Calculated properties

## zinc blende Si₀.₅Ge₀.₅, (001)-plane biaxial strain: +0.5%
GFN1-xTB (tight binding) results
remark: without LO-TO splitting
ω_max(Γ): 329 cm^-1
measured: Si0.5Ge0.5 (diamond-type random alloy, Fd-3m): highest zone-centre phonon 490 cm⁻¹ (film, 300 K, Raman scattering)